Computed values

DFT (PBE) run on Ta2AsP (space group Imm2), (100) surface, 5.1 Å film finished: average nearest-neighbor distance ⟨d_NN⟩ = 2.494 angstrom, slab thickness between the outermost nuclei = 3.776 angstrom, shortest interatomic distance = 2.361 angstrom
PBE+D3(BJ) run on monoclinic InSe, 2D sheet, layer number N = 1 finished: average nearest-neighbor distance ⟨d_NN⟩ = 2.669 angstrom, height difference Δz between the highest and lowest atoms = 3.426 angstrom, lattice parameter a = 4.042 angstrom, unit cell dimension b = 11.11 angstrom
r2SCAN meta-GGA run on BeBr2 (space group Ibam), neutral Br vacancy, 30-atom cell finished: net μ_spin per cell = 1 Bohr magnetons, largest single-site spin moment (m_max) = 0.143 Bohr magnetons
DFT (PBEsol) run on monoclinic ZrTiO₄ (001) (space group P2/c), 5.1 Å thick layer finished: surface energy γ = 1.10 J/m2
DFT (PBE) run on tetragonal GeSc₂Se₄ (space group I4̄m2) finished: CBM effective mass = 0.47 mₑ
rigid-ion Morse (force field) run on monoclinic Mg₂SnGeO₆ (space group Cm) (remark: doubtful: the cell and its end members may not have kept one structure) finished: ΔE_mix vs. Cm MgGeO₃ and Cm MgSnO₃ = -30.00 meV atom⁻¹
PET-OMat-S (machine-learned potential) run on hexagonal Ti₂SeS (space group P6̄m2) finished: formation energy = -1.26 eV/atom
DFT (PBE) run on monoclinic Ge₆Si (space group C2/m), point defect As_Ge (site 4 of 6), on 1 of 36 sublattice sites finished: substitutional energy = 0.38 eV
PET-OMat-S (machine-learned potential) run on trigonal Sc₂AlN₃ (space group P3̄m1), point defect V_Al[0], 48-site supercell, all Δμ = 0 relative to the elemental phases finished: ΔE_f = 7.69 eV
SCAN run on YScInN₃, slab model of the (010) surface, approximately 7 Å thick, indexed in the ordered unit cell, with Ga on the outermost Y sites finished: electron affinity χ = 4.21 eV
r2SCAN meta-GGA run on monoclinic ZrO₂ (001) (space group P2₁/c), 10.6 Å thick layer (remark: doubtful: it includes the strain energy of another functional's geometry) finished: surface energy γ = 1.58 J/m2; vs lab value: ZrO2 (monoclinic, P21/c): mean surface energy 3.4 J/m² (surface enthalpy, anhydrous surface, averaged over facets, calorimetry on nanoparticles)
DFT (PBE) run on hexagonal LaAuGe (space group P6₃mc), point defect Al_Ge, 25% Al substitution finished: N(E) within ~0.4 eV of E_F = 0.460 states/eV per atom
PBE+D3(BJ) run on monoclinic ZrTaS₄ (space group P2/m), 2D sheet, layer number N = 1 finished: computed bandgap = 0.00 eV
MACE-MPA-0 (machine-learned potential) run on monoclinic Pd₂Ni₃ (001) (space group C2/m), 10.9 Å thick layer finished: surface energy γ = 1.92 J/m2
HSE06 hybrid DFT run on tetragonal zircon BiVO₄ (110), 7.8 Å thick layer finished: computed bandgap = 3.46 eV
LAK run on Pb2SnTiO6 (space group I4/m), (100) surface, 11.4 Å film finished: electron affinity χ = 3.74 eV
DFT (PBE) run on O3-NaScO₂, point defect V_Sc[0], 28-atom host supercell finished: computed largest E_g near the Fermi energy = 4.209 eV, computed energy gap between occupied and unoccupied states = 0.000 eV
r2SCAN+SOC run on orthorhombic Lu₂AlGaB₈ (space group Amm2) finished: N(E) within ~0.4 eV of E_F = 0.121 states/eV per atom
PBE0@PBE run on orthorhombic SiGeO₄ (space group Cmmm), point defect Ge_Si[0], 24-atom host supercell finished: computed largest E_g near the Fermi energy = 5.293 eV, computed energy gap between occupied and unoccupied states = 5.293 eV
DFT (PBEsol) run on HfSnO4 (space group Cmmm), (100) surface, 10.1 Å film (remark: doubtful: it includes the strain energy of another functional's geometry) finished: surface energy γ = 1.13 J/m2
DFT-LDA run on rhombohedral PdZn (space group R3̄m), point defect V_Zn[0], 32-atom cell, Pd-rich growth conditions (remark: doubtful) finished: ΔE_f = 0.70 eV
PET-MAD-S 1.6 (machine-learned potential) run on tetragonal HfTiV₂Zn₁₂ (space group I4/mmm) finished: B_0 = 108 GPa
DFT (PBEsol) run on cubic double perovskite Ba₂YTaO₆ (110), 11.9 Å thick layer finished: average nearest-neighbor distance ⟨d_NN⟩ = 2.149 angstrom, slab thickness between the outermost nuclei = 11.29 angstrom, shortest interatomic distance = 1.856 angstrom
rev-vdW-DF2 run on rhombohedral Sb₂Se₃ (space group R3̄m), 2D sheet, 2 monolayers finished: ionization energy = 5.38 eV; vs lab value: Sb2Se3 (orthorhombic, Pbnm setting, Pnma): ionisation energy 5.13 eV ((100) face, XPS valence band edge and secondary electron cut-off)